When Zn substituting for Ga in La5Ru3Ga2 in I213 (1 in 8) is calculated with DFT (r2SCAN), the lattice parameter along the a axis is 9.899 Å, the average bond length at the dopant site (3 nearest neighbors) is 2.707 Å and the atomic volume change ΔΩ/Ω_0 is -0.089 %.
We ran DFT (r2SCAN) on In5Ga2AsSb6 in Cm, No. 8 and found that its lattice parameter along the a axis is 7.808 Å, its b is 4.508 Å and its c lattice constant is 25.93 Å.
When a (110)-oriented film of TiMnIrZn (film thickness ~8 Å) is calculated with DFT-PBEsol, the lattice parameter along the a axis is 4.233 Å, the b is 5.986 Å, the mean distance to the closest neighbouring atom is 2.492 Å and the thickness between the outermost atoms is 7.104 Å.
When oxygen-site phosphorus in rock salt barium oxide in Fm-3m, No. 225 (1 in every 16 substituted) is calculated with DFT (r2SCAN), the lattice parameter along the a axis is 5.615 Å, the average bond length at the dopant site (6 nearest neighbors) is 3.014 Å and the atomic volume change ΔΩ/Ω_0 is 3.909 %.
We ran DFT (r2SCAN) on barium-site strontium in BaZn2 in Imma, No. 74 (1 in every 8 substituted) and found that its lattice parameter along the a axis is 4.999 Å, its b is 8.067 Å, its c lattice constant is 7.575 Å, its average bond length at the dopant site (16 nearest neighbors) is 3.561 Å and its atomic volume change ΔΩ/Ω_0 is -1.135 %.
When magnesium-site tin in Mg4Pd3In in P4/mmm, No. 123 (1 in every 16 substituted) is calculated with DFT (r2SCAN), the lattice parameter along the a axis is 4.443 Å, the c lattice constant is 7.006 Å, the average bond length at the dopant site (13 nearest neighbors) is 2.982 Å and the atomic volume change ΔΩ/Ω_0 is 0.851 %.
When NbPtSi in Pnma, No. 62 is calculated with DFT (r2SCAN), the lattice parameter along the a axis is 6.463 Å, the b is 3.819 Å, the c lattice constant is 7.385 Å, the ρ is 11.52 g cm⁻³, the mean distance to the closest neighbouring atom is 2.486 Å and the average distance from Nb to its 13 nearest neighbors is 2.902 Å. In experiments on it, a = 6.411, b = 3.817, c = 7.356 Å (diffraction, on the paper's own axes).
When Cu2GeS3 in Imm2 is calculated with DFT (r2SCAN), the lattice parameter along the a axis is 3.749 Å, the b is 11.10 Å and the c lattice constant is 5.276 Å.
When tin-site indium in La3RhAl3Sn2 in P31m, No. 157 (1 in every 6 substituted) is calculated with DFT (r2SCAN), the lattice parameter along the a axis is 7.532 Å, the c lattice constant is 4.548 Å, the average bond length at the dopant site (9 nearest neighbors) is 3.173 Å and the atomic volume change ΔΩ/Ω_0 is 0.202 %.
When magnesium-site sodium in Mg2VO4 in Fd-3m, No. 227 (1 in every 8 substituted) is calculated with DFT-PBEsol, the lattice parameter along the a axis is 8.363 Å, the average bond length at the dopant site (6 nearest neighbors) is 2.224 Å and the atomic volume change ΔΩ/Ω_0 is 1.264 %.
We ran DFT (r2SCAN) on indium-site mercury in InGaSb2 in C222, No. 21 (1 in every 8 substituted) and found that its lattice parameter along the a axis is 3.231 Å, its b is 7.884 Å, its c lattice constant is 8.012 Å, its average bond length at the dopant site (6 nearest neighbors) is 3.077 Å and its atomic volume change ΔΩ/Ω_0 is -0.294 %.
We ran r²SCAN+rVV10 on S substituting for O (site 2 of 4) in SrBi2O4 in C2/m (1 in 16) and found that its lattice parameter along the a axis is 20.55 Å, its b is 4.307 Å, its c lattice constant is 6.292 Å, its d_avg (doped site to nearest atom) is 2.466 Å and its atomic volume change ΔΩ/Ω_0 is 8.733 %.
We ran DFT (r2SCAN) on Bi substituting for Te in Ag2ZnSnS3Te in P1 (1 in 5) and found that its lattice parameter along the a axis is 5.649 Å, its b is 5.654 Å, its c lattice constant is 7.346 Å, its average bond length at the dopant site (4 nearest neighbors) is 2.835 Å and its atomic volume change ΔΩ/Ω_0 is 0.004 %.
We ran hybrid DFT (HSE06) on Zn2SnSiN4 in Pmn2_1, No. 31 and found that its lattice parameter along the a axis is 6.342 Å, its b is 5.638 Å, its c lattice constant is 5.250 Å, its ρ is 5.901 g cm⁻³, its mean distance to the closest neighbouring atom is 1.857 Å and its shortest interatomic contact is 1.743 Å.
We ran HSE06+D3 on Ca2PbBr6 in C2/m, No. 12 and found that its lattice parameter along the a axis is 17.91 Å, its b is 4.325 Å, its c lattice constant is 8.194 Å, its ρ is 4.046 g cm⁻³, its mean distance to the closest neighbouring atom is 2.926 Å and its conventional unit-cell parameter β is 97.55 deg.
We ran r²SCAN+D3(BJ) on W substituting for V in NbVS5 in P21/m (1 in 4) and found that its lattice parameter along the a axis is 8.780 Å, its b is 3.326 Å and its c lattice constant is 9.800 Å.
We ran DFT (r2SCAN) on niobium-site silver in Nb4N5 in I4/m, No. 87 (1 in every 16 substituted) and found that its lattice parameter along the a axis is 6.946 Å, its c lattice constant is 4.278 Å, its average bond length at the dopant site (6 nearest neighbors) is 2.346 Å and its atomic volume change ΔΩ/Ω_0 is 1.881 %.
We ran DFT (r2SCAN) on In2MnZr2S6 in C2/m, No. 12 (remark: not the ground state) and found that its lattice parameter along the a axis is 6.409 Å, its b is 11.14 Å and its c lattice constant is 7.729 Å.
When copper-site antimony in cubic copper nitride (1 in every 24 substituted) is calculated with DFT (r2SCAN), the lattice parameter along the a axis is 3.810 Å, the average bond length at the dopant site (2 nearest neighbors) is 2.676 Å and the atomic volume change ΔΩ/Ω_0 is 1.623 %.
We ran DFT (r2SCAN) on Ge substituting for P (site 2 of 5) in In4Ga2P5As in Cm (1 in 15) and found that its lattice parameter along the a axis is 13.58 Å, its b is 4.067 Å, its c lattice constant is 11.72 Å, its average bond length at the dopant site (4 nearest neighbors) is 2.534 Å and its atomic volume change ΔΩ/Ω_0 is 0.672 %.
We ran DFT (r2SCAN) on selenium-site arsenic (next to 3 Cu and 1 Si) in Cu2SiSe3 in Imm2, No. 44 (1 in every 15 substituted) and found that its lattice parameter along the a axis is 3.847 Å, its b is 11.57 Å, its c lattice constant is 5.574 Å, its average bond length at the dopant site (4 nearest neighbors) is 2.306 Å and its atomic volume change ΔΩ/Ω_0 is -0.132 %.
We ran DFT (r2SCAN) on Ni substituting for Co in FeCoPd6 in P4/mmm (1 in 4) and found that its lattice parameter along the a axis is 3.853 Å, its c lattice constant is 7.722 Å, its average bond length at the dopant site (12 nearest neighbors) is 2.730 Å and its atomic volume change ΔΩ/Ω_0 is -0.258 %.
We ran DFT (r2SCAN) on Sc3Ga3Al2N8 in P-4, No. 81 and found that its lattice parameter along the a axis is 4.615 Å and its c lattice constant is 9.177 Å.
We ran DFT (r2SCAN) on Ba3Au2Zn2As4 in P-3m1, No. 164 and found that its lattice parameter along the a axis is 4.480 Å and its c lattice constant is 16.66 Å.
When Cr substituting for Si in orthorhombic Ba2SiO4 in Pnma (1 in 4) is calculated with hybrid DFT (HSE06), the lattice parameter along the a axis is 7.527 Å, the b is 5.833 Å, the c lattice constant is 10.37 Å, the average bond length at the dopant site (4 nearest neighbors) is 1.751 Å and the atomic volume change ΔΩ/Ω_0 is 1.549 %.
When tantalum-site cadmium (3-fold site) in Ta3AlC2 in P6_3/mmc, No. 194 (1 in every 24 substituted) is calculated with DFT (r2SCAN), the lattice parameter along the a axis is 3.099 Å, the c lattice constant is 19.24 Å, the average bond length at the dopant site (3 nearest neighbors) is 2.531 Å and the atomic volume change ΔΩ/Ω_0 is 0.981 %.
When Re substituting for W (next to 4 Mo and 4 W) in NbW2Mo in F-43m (1 in 16) is calculated with DFT (r2SCAN), the lattice parameter along the a axis is 6.378 Å, the average bond length at the dopant site (8 nearest neighbors) is 2.752 Å and the atomic volume change ΔΩ/Ω_0 is -0.276 %.
We ran DFT (r2SCAN) on La3W2N6 in I4/mmm, No. 139 and found that its lattice parameter along the a axis is 3.998 Å, its c lattice constant is 20.06 Å, its ρ is 8.997 g cm⁻³, its mean distance to the closest neighbouring atom is 2.128 Å and its shortest interatomic contact is 1.948 Å.
When TiNb4 in C2/m, No. 12 is calculated with DFT (r2SCAN), the lattice parameter along the a axis is 13.82 Å, the b is 4.610 Å, the c lattice constant is 2.829 Å, the ρ is 7.821 g cm⁻³, the mean distance to the closest neighbouring atom is 2.809 Å and the conventional unit-cell parameter β is 98.85 deg.
When Zr substituting for Ca (10-fold site) in Ca3SiO in Imma (1 in 18) is calculated with DFT (r2SCAN), the lattice parameter along the a axis is 6.608 Å, the b is 9.371 Å, the c lattice constant is 6.619 Å, the average bond length at the dopant site (2 nearest neighbors) is 2.216 Å and the atomic volume change ΔΩ/Ω_0 is -1.217 %.
When Ba3GeO in Pnma is calculated with DFT (r2SCAN), the lattice parameter along the a axis is 7.644 Å, the b is 10.77 Å, the c lattice constant is 7.548 Å, the ρ is 5.352 g cm⁻³, the mean distance to the closest neighbouring atom is 2.859 Å and the shortest interatomic contact is 2.744 Å. Experimentally, it has a = 7.592, b = 10.732, c = 7.559 Å (orthorhombic inverse perovskite, ceramic, 300 K, powder XRD, on the paper's own axes).
When Ba2LaNbO6 in I4/m, No. 87 is calculated with DFT-PBEsol, the lattice parameter along the a axis is 6.022 Å and the c lattice constant is 8.714 Å.